First-principles data

At the r²SCAN+rVV10 with HSE06 band edges level, the cubic TbHg(100)/tetragonal ZnGa2S4(100) contact (remark: this method failed a lab check: a barrier's change between two metals on one substrate; 4f levels left out) shows an E_c − E_F at the interface of 1.07 eV and an E_F − E_v at the interface of 2.50 eV.

At the r²SCAN+rVV10 with HSE06 band edges level, Pm-3m CsCl(110) on Pbcn MgTe2O5(110) shows a valence-band offset (CsCl minus MgTe2O5) of -1.75 eV and a conduction-band offset (CsCl minus MgTe2O5) of 1.57 eV.

According to r²SCAN+rVV10, the cubic Fe(110)/trigonal Te(10-10) interface, coincidence cell 2 has a closest atomic contact across the interface of 2.51 Å and an interface dipole Δ of 0.360 eV.

According to r²SCAN+rVV10 with HSE06 band edges, the face-centered cubic Ag(110)/α-AlAsO4(01-12) contact, coincidence cell 2 (remark: this method failed a lab check: a barrier's change between two metals on one substrate) has an E_c − E_F at the interface of 2.35 eV and an E_F − E_v at the interface of 3.88 eV.

According to r²SCAN+rVV10 with HSE06 band edges, trigonal Nd2O2S(01-11)/tetragonal BaTiO3(100) (remark: 4f levels left out) has a valence-band offset (Nd2O2S minus BaTiO3) of 0.883 eV and a conduction-band offset (Nd2O2S minus BaTiO3) of 1.49 eV.

According to r2SCAN, Sn2CuSb3 (Cc) has a density of 5.81 g cm⁻³, an energy above the convex hull of competing phases of 19 meV per atom, a cohesive energy of the solid of 3.00 eV atom⁻¹ and a D(E_F) of 0.05 per eV per atom.

At the r2SCAN level, IrO2 on InGaAs2(110) shows an interface energy per unit area of -1.50 J m⁻².

At the r²SCAN+rVV10 level, the Ca-terminated CaSnO3(010)/Cu(111) interface shows a film–substrate separation of 2.26 Å.

At the r²SCAN+rVV10 level, the α-Ta(110)/M'-GdTaO4(010) interface (remark: this method failed a lab check: work of separation) shows a work of separation W_sep of 1.80 J m⁻².

At the HSE06 + SOC level, the interface of AlSb with InAs1−xSbx (x = 0.25) on InAs0.8125Sb0.1875(110) shows a conduction-band offset (InAs0.75Sb0.25 minus AlSb) of -1.40 eV, a valence-band offset (AlSb minus InAs0.75Sb0.25) of -0.0772 eV, a calculated band gap of AlSb of 1.54 eV and a calculated band gap of InAs0.75Sb0.25 of 0.0629 eV.

According to r2SCAN, NiNdGe3 (Cmmm) has a K_0 of 103 GPa.

At the r²SCAN+rVV10 level, the fcc Au(100)/cubic KZnF3(100) interface (remark: this method failed a lab check: work of separation) shows a work of separation W_sep of 0.723 J m⁻².

According to r²SCAN+rVV10 with HSE06 band edges, cubic InAs(111)A/cubic BaF2(111), coincidence cell 2 has a valence-band offset (InAs minus BaF2) of 5.57 eV and a conduction-band offset (InAs minus BaF2) of -2.97 eV.

According to r²SCAN+rVV10 with HSE06 band edges, monoclinic InNbO4(110)/rhombohedral InF3(10-14) has a valence-band offset (InNbO4 minus InF3) of 1.42 eV and a conduction-band offset (InNbO4 minus InF3) of -0.149 eV.

At the r²SCAN+rVV10 with HSE06 band edges level, Fm-3m BaTe(100) on I-4 Cu2ZnSnS4(100) shows a valence-band offset (BaTe minus Cu2ZnSnS4) of -0.160 eV and a conduction-band offset (BaTe minus Cu2ZnSnS4) of 0.554 eV.

At the r²SCAN+rVV10 with HSE06 band edges level, tetragonal PbTiO3(100)/cubic CdTe(110) shows a valence-band offset (PbTiO3 minus CdTe) of -1.47 eV and a conduction-band offset (PbTiO3 minus CdTe) of 0.0957 eV.

Measurements on MgGeN2 (Pna21) find a band gap of 4.28 eV (film, optical transmittance). At the r²SCAN+rVV10 level, wurtzite-derived MgGeN2 shows a calculated VBM–CBM gap of 3.34 eV.

According to r²SCAN+rVV10, Fm-3m Al(100) on Pnma SrHfO3(010) has a closest atomic contact across the interface of 1.87 Å and an interface dipole Δ of 1.87 eV.

At the r²SCAN+rVV10 level, an In2Se3-tet/ZrS3 van der Waals heterostructure shows an interlayer adhesion energy of 13.8 meV/Å², an interfacial distance of 3.44 Å and an interface dipole Δ of 0.00427 eV.

According to r²SCAN+rVV10 with HSE06 band edges, orthorhombic LaOS(201)/hexagonal MoTe2(0001), coincidence cell 2 has a valence-band offset (LaOS minus MoTe2) of 0.351 eV and a conduction-band offset (LaOS minus MoTe2) of 1.66 eV.

At the r²SCAN+rVV10 level, the cubic Ba3SnO(110)/orthorhombic LaRh(010) interface shows a work of separation W_sep of 0.631 J m⁻², a closest atomic contact across the interface of 2.95 Å and a contact potential difference of -1.11 eV.

At the r²SCAN+rVV10 with HSE06 band edges level, 1L GaS supported on Cu(100) (remark: this method failed a lab check: a barrier's change between two contacts, against spectra) shows an E_c − E_F at the interface of 0.584 eV and an E_F − E_v at the interface of 2.69 eV.

According to r²SCAN+rVV10 with HSE06 band edges, In2Se3-tet on GaTe has a conduction-band offset (In2Se3-tet minus GaTe) of -0.409 eV.

At the r²SCAN+rVV10 with HSE06 band edges level, P63/mmc MoSe2(0001) on P63mc CdSe(0001)B, fit 2 shows a valence-band offset (MoSe2 minus CdSe) of -0.0603 eV and a conduction-band offset (MoSe2 minus CdSe) of -0.116 eV.

At the r²SCAN+rVV10 level, the CaWO4(112)/Cr(110) interface shows a film–substrate separation of 1.29 Å.

According to r²SCAN+rVV10, 1L InSe supported on Ti(11-20) (remark: the sheet didn't stay whole) has a work of adhesion W_adh for rigid separation of 5.90 J m⁻², a vertical separation d_z at the interface of 1.01 Å, a contact work function of 3.31 eV and a vacuum-level shift ΔE_vac upon sheet adsorption of 1.94 eV.

At the r²SCAN+rVV10 with HSE06 band edges level, rhombohedral Ca2Pt3O8(0001)/hexagonal MoTe2(0001) shows a valence-band offset (Ca2Pt3O8 minus MoTe2) of -0.0758 eV and a conduction-band offset (Ca2Pt3O8 minus MoTe2) of 1.68 eV.

At the r²SCAN+rVV10 with HSE06 band edges level, the hexagonal Be(0001)/orthorhombic Ag2SO4(001) contact (remark: this method failed a lab check: a barrier's change between two metals on one substrate) shows an E_c − E_F at the interface of 1.08 eV and an E_F − E_v at the interface of 2.08 eV.

According to r²SCAN+rVV10, the hexagonal AlB2(10-12)/emplectite BiCuS2(001) interface has a closest atomic contact across the interface of 2.07 Å and an interface dipole Δ of -1.19 eV.

At the r²SCAN+rVV10 with HSE06 band edges level, a SnS2/MoTe2 van der Waals heterostructure (remark: unreliable, as it has next to no gap) shows a conduction-band offset (SnS2 minus MoTe2) of -1.16 eV.

According to r²SCAN+rVV10 with HSE06 band edges, monolayer Bi2Te3 on Cu(111) (remark: this method failed a lab check: a barrier's change between two contacts, against spectra) has an E_F − E_v at the interface of 1.48 eV.

According to r²SCAN with HSE06 band edges, amorphous ZrO2 covered by MnTi (remark: a learned potential made the glass; doubtful) has an E_F − E_v at the interface of 4.12 eV.